Simulation summary

formula; space group; functional; result; lab value
o-silicon phosphide; -; HSE06 hybrid DFT; calculated direct band gap 1.97 eV; band gap 1.71 eV
hexagonal cadmium sulphide; -; HSE06+D3; "calculated direct band gap 2.28 eV; density 4.89 g/cm³"; band gap 2.42 eV (bulk), density 4.8 g/cm³ (greenockite, specific gravity of mineral)
Ni6Al2O9; R-3, #148; HSE06 hybrid DFT; "calculated direct band gap 5.06 eV; density 5.87 g/cm³"; -
Ge9N10; P6_3/m, #176; HSE06 hybrid DFT; calculated direct band gap 3.16 eV; -
NiHfF7; P2/c, #13; HSE06 hybrid DFT; "calculated direct band gap 3.26 eV; calculated band gap including spin-orbit coupling 3.21 eV"; -
La3AsTe3; I4132; HSE06 hybrid DFT; "calculated direct band gap 0.98 eV; calculated band gap including spin-orbit coupling 0.73 eV"; -
ordered In1.5Ga0.5O3; Ia-3, #206; HSE06 hybrid DFT; "calculated direct band gap 2.87 eV; density 6.94 g/cm³; E_hull (compound itself excluded from the hull) 45 meV/atom"; -
Ni6V2O9; P-1, #2; HSE06 hybrid DFT; "calculated direct band gap 3.01 eV; density 6.09 g/cm³; E_hull (compound itself excluded from the hull) 40 meV/atom"; -
Mg2HfSn3I14; P1, #1; HSE06 hybrid DFT; "calculated direct band gap 2.43 eV; calculated band gap including spin-orbit coupling 2.25 eV; density 4.38 g/cm³; E_hull (compound itself excluded from the hull) 26 meV/atom"; -
ramsdellite-type titania; -; HSE06 hybrid DFT; "calculated direct band gap 4.28 eV; density 3.89 g/cm³; E_hull (compound itself excluded from the hull) 62 meV/atom"; "density 3.87 g/cm³ (TiO2-R (ramsdellite)); TiO2 (anatase, I41/amd): smallest direct gap 3.98 eV (experiment quoted from earlier work)"
Cs2W3O8F4; C2, #5; HSE06 hybrid DFT; calculated direct band gap 4.23 eV; -
CuZnGa2Si3BN8; Pc; HSE06 hybrid DFT; "calculated direct band gap 3.67 eV; calculated band gap including spin-orbit coupling 3.56 eV; density 5.12 g/cm³; E_hull (compound itself excluded from the hull) 106 meV/atom"; -